First-principles data

formula & symmetry & case & functional & remark & result & experiment \\
\hline
intermetallic Au$_5$CuSn$_6$ & P$\bar{3}$m1 & - & SevenNet-l3i5 (machine-learned potential) & - & average volume per atom 23 Å3/atom & - \\
(0001)-oriented hexagonal close-packed Y surface & - & 8.4 Å thick film & PBEsol & - & vacuum work function 3.4 eV & Y (hcp, P63/mmc): work function 3.1 eV (polycrystal) \\
(10$\bar{1}$0)-oriented delafossite AgCrO$_2$ surface & - & 4.4 Å thick film & PET-OMat-S (machine-learned potential) & not the ground state & surface formation energy 1.9 J m⁻² & - \\
HfVSe4 & P2/m & sheet, 1 layer & PBE+D3(BJ) & - & calculated band gap 0.0 eV & - \\
reidite (ZrSiO$_4$) & - & - & r2SCAN & - & average volume per atom 10 Å3/atom & volume 10.09 Å³/atom (diffraction) \\
zinc-blende CdSe & F-43m & (110) surface, 4.3 Å film & HSE06@PBE & - & calculated band gap 2.7 eV & bulk CdSe (zincblende, F-43m): band gap 1.7 eV (300 K) \\
Zr4C3N & R-3m & O substituting for N, 1 in 4 & PBE & - & cell parameter a 3.317 angstrom; unit-cell edge length c 32.40 angstrom; doped-site bond distance d$_{avg}$, averaged over the 6 nearest neighbours 2.402 angstrom; lattice volume change on a per-atom basis 0.153 % & - \\
AuCuIn2O4 & C2/m & - & PBEsol & - & shortest interatomic distance 1.860 angstrom & - \\
thortveitite-type In2Ge2O7 & C2/m & (110) surface, 5.2 Å film & vdW-DF2 & - & calculated E$_g$^dir 1.524 eV & bulk In2Ge2O7 (C2/m): band gap 4.43 eV \\
indium aluminum phosphide InAlP$_2$ & R3m & (11$\bar{2}$0) face, 9.9 Å thick film & r2SCAN+rVV10 & - & ionization energy 5.7 eV & - \\
MnBiSbTe$_4$ & R3m & sheet, 1-layer & PET-OMat-S+D3(BJ) (machine-learned potential) & - & formation energy from the elements -0.1 eV atom⁻¹ & - \\
Mo3Te2Se4 & - & sheet & WC & - & ionization energy 5.1 eV & - \\
indium aluminum nitride InAl$_5$N$_6$ & Cm & neutral point defect V$_\text{Al}$ (site 1 of 5), 36-atom host supercell & r2SCAN & - & calculated largest energy gap near the Fermi level 1.924 eV; calculated HOMO-LUMO energy gap ΔE$_{HL}$ 0.361 eV & - \\
indium aluminum oxide InAlO$_3$ & P6$_3$/mmc & (10$\bar{1}$0) face, 8.5 Å thick film & PBEsol & - & E$_{vac}$ − E$_{CBM}$ 4.4 eV & - \\
1T-TiS2 & P-3m1 & neutral Ti interstitial, under +3% of biaxial strain in the (0001) plane, 27-atom cell & GFN1-xTB (tight binding) & doubtful: it relaxed to a cell whose proportions differ from the given one's by over 8% & electronic density of states near the Fermi level (within about 0.4 eV) 0.921 states/eV per atom & - \\
titanium zirconium chromium nitride Ti$_3$ZrCrN$_5$ & Cm & - & PBEsol & - & D$_{calc}$ 6.103 g/cm³; mean NN distance 2.055 angstrom; cell parameter a 9.504 angstrom; unit cell dimension b 4.296 angstrom; unit-cell edge length c 6.719 angstrom; lattice angle β of the conventional cell 134.9 ° & - \\
PbSiGe$_2$ & P$\bar{4}$m2 & neutral point defect Pb$_\text{i}$, 32-atom host supercell & r2SCAN & doubtful: the cells may differ in a second way, such as a distortion that only some of them made, so their differences needn't come from the stated change & electronic density of states near the Fermi level (within about 0.4 eV) 0.362 states/eV per atom & - \\
intermetallic Mn$_9$InGa$_2$ & P$\bar{6}$2m & - & PBE & doubtful: it includes the strain energy of another functional's geometry & formation energy from the elements 0.2 eV atom⁻¹ & - \\
HfZrN2 & Pmmn & (100) surface, 6.3 Å film & PET-OMAD-S (machine-learned potential) & - & surface formation energy 2.5 J m⁻² & - \\
indium gallium aluminum phosphide InGaAlP$_3$ & P3m1 & - & PBE0@PBE & - & calculated band gap 2.5 eV & - \\
titanium niobium carbide Ti$_3$NbC$_2$ & Imm2 & neutral point defect V$_\text{Nb}$, 24-atom host supercell & PBEsol & - & electronic density of states near the Fermi level (within about 0.4 eV) 0.646 states/eV per atom & - \\
Mo$_2$S$_3$Se & P$\bar{3}$m1 & point defect I$_\text{Se}$, site fraction 1/6 & PBE+D3(BJ) & - & cell parameter a 3.183 angstrom; unit-cell edge length c 24.63 angstrom; doped-site bond distance d$_{avg}$, averaged over the 3 nearest neighbours 2.770 angstrom; lattice volume change on a per-atom basis 0.989 % & - \\
TaVTe$_4$Se$_4$ & P2 & - & PBEsol & - & magnetization M 0.0 μ_B/atom & - \\
Si$_2$P$_2$O & Cmc2$_1$ & neutral point defect Cu$_\text{i}$, 30-atom supercell, referenced to the pure elements & MACE-MPA-0 (machine-learned potential) & - & ΔE$_f$ 0.3 eV & - \\
NaBiS2 & Fdd2 & (010) surface, 11.6 Å film & PBE & - & E$_{vac}$ − E$_{CBM}$ 3.9 eV & - \\
GaAl$_3$B$_2$As$_4$P$_2$ & Cm & - & PBE & - & average nearest-neighbor distance for phosphorus atoms 2.027 angstrom; average nearest-neighbor distance for arsenic atoms 2.220 angstrom & - \\
NaLiTaNbO$_6$ & R3 & - & PBEsol & - & formation energy from the elements -2.6 eV atom⁻¹ & - \\
Ta$_3$NbN$_4$O$_4$ & Cm & point defect Mo$_\text{Ta}$ (site 1 of 3), site fraction 1/12 & r2SCAN+rVV10 & - & calculated largest energy gap near the Fermi level 1.262 eV; calculated HOMO-LUMO energy gap ΔE$_{HL}$ 0.712 eV & - \\
YCBr & C2/m & neutral point defect Br$_\text{C}$, 24-atom host supercell & vdW-DF-cx & - & electronic density of states near the Fermi level (within about 0.4 eV) 0.221 states/eV per atom & - \\
GaAl2 & Immm & - & rev-vdW-DF2 & - & electronic density of states near the Fermi level (within about 0.2 eV) 0.404 states/eV per atom & - \\
BiSb$_3$Te$_6$ & Pm & sheet, 1-layer & PBE+D3 & doubtful: it includes the strain energy of another functional's geometry & formation energy from the elements -0.1 eV atom⁻¹ & - \\
Hf$_4$Te$_7$Se & - & sheet & PBE & - & mean NN distance 2.822 angstrom; thickness d from the bottommost to the topmost atom 3.583 angstrom; cell parameter a 7.883 angstrom; average nearest-neighbor distance around Se (CN = 3) 2.676 angstrom; average nearest-neighbor distance around Te (CN = 3) 2.899 angstrom & - \\